| Compound | Symmetry | System | Functional | Remark | Result | experiment |
|---|---|---|---|---|---|---|
| PtAg | P4/mmm | - | PET-OMAD-S (machine-learned potential) | - | K_0 181 GPa | - |
| AlB2N3 | Cmc21 | +1.6% biaxial strain in the (010) plane, other dimensions held | GGA-PBE | doubtful | hole effective mass m_h* harmonically averaged over directions 1.034 mₑ | - |
| orthorhombic SnHfSe₄ | #65 | - | MACE-MPA-0 (machine-learned potential) | - | V/N 27 Å3/atom | - |
| β1-NiZn | - | - | GGA-PBEsol | - | V/N 12 Å3/atom | volume = 12.19 Å³/atom (diffraction) |
| trigonal SrAs₂O₆ | #162 | external pressure of 2 GPa | GW (G0W0@PBE) | - | computed smallest direct gap 6.640 eV | - |
| HfZrCN | P-6m2 | -1% biaxial strain in the (0001) plane | GGA-PBE | - | lattice parameter a 3.190 angstrom; c 11.08 angstrom; density ρ 10.05 g cm⁻³; mean distance to the closest neighbouring atom 2.278 angstrom; smallest first-neighbour distance of carbon 2.256 angstrom; longest C bond length in the first coordination shell 2.331 angstrom | - |
| 1T-HfSe₂ | #164 | (0001) in-plane biaxial strain of +1.5% | DFT-LDA | - | minimum optical phonon frequency ω_min at the Γ point (imaginary modes negative) 96.70 cm-1 | - |
| orthorhombic Sn₄Ge₃Pb₃ | #44 | - | GGA-PBEsol | - | density of states within about 0.2 eV of the Fermi energy 0.186 states/eV per atom | - |
| trigonal Zn₂SSe | #156 | - | HSE06@PBE | - | computed band gap 2.6 eV | - |
| MgI2O6 | P3 | +0.8% biaxial strain in the (0001) plane | HSE06@PBE | - | computed smallest direct gap 4.880 eV | - |
| tetragonal PbTiO₂Te | #123 | - | r2SCAN meta-GGA | - | density ρ 7.417 g cm⁻³; mean distance to the closest neighbouring atom 2.361 angstrom; lattice parameter a 4.094 angstrom; c 5.539 angstrom; ⟨d_NN⟩ (Te site, 2-fold coordination) 2.769 angstrom | - |
| tetragonal Ca₂TiSnO₆ | #123 | external pressure of 4 GPa | PET-OMAD-S (machine-learned potential) | - | V/N 12 Å3/atom | - |
| AuLi7O4 | R-3m | at 8 GPa | GGA-PBE | - | V/N 11 Å3/atom | - |
| cubic SrBaDySbO₆ | #216 | - | GGA-PBE | - | net magnetic moment μ 0.5 μB/atom | - |
| monoclinic Ni₃PdGe₄ | #6 | applied [001]–[010] shear of +1.5% | GGA-PBEsol | - | density of states within about 0.2 eV of the Fermi energy 0.321 states/eV per atom; strain energy 0.712 meV/atom; shear stress 1.096 GPa | - |
| tetragonal Ba₃ZrTi₂O₉ | #99 | external pressure of 15 GPa | AM05 | doubtful | hole effective mass m_h* harmonically averaged over directions 1.205 mₑ | - |
| trigonal Cd₂HgZnTe₄ | #156 | P3m1 ordering, 30% unlike pairs | DFT-LDA | doubtful: the gap is so narrow that the bands may be crossed or inverted | computed band gap 0.0 eV | - |
| Ge₂AsP | - | sheet | DFT-LDA | doubtful | ionization energy 5.6 eV | - |
| GeSi3C4 | P3m1 | - | PET-OMAD-S (machine-learned potential) | without LO-TO splitting | maximum zone-center phonon frequency (no LO-TO splitting) 881 cm-1 | - |
| tetragonal NaSi₅ | #113 | - | PET-OMat-S (machine-learned potential) | - | C44 36.31 GPa; Hill-averaged Poisson ratio 0.227; aggregate compressional wave velocity V_P 7.288 km/s; transverse sound velocity v_t of the polycrystalline aggregate 4.329 km/s; elastic Debye temperature θ_D 541.2 K | - |
| monoclinic Li₃Al₂As₂ | #12 | - | GGA-PBE | - | V/N 22 Å3/atom | - |
| B1 GaN | - | - | DFT-LDA | - | heat of formation -0.4 eV per atom | GaN (P63mc): formation enthalpy = -160 kJ/mol (298 K, thermochemical tables) |
| orthorhombic GeSi₂O₆ | #21 | - | GGA-PBEsol | doubtful: it includes the strain energy of another functional's geometry | heat of formation -2.5 eV per atom | - |
| Sb2STe2 | R3m | at 6 GPa | PBE+D3 | - | minimum optical phonon frequency ω_min at the Γ point (imaginary modes negative) 64.51 cm-1 | - |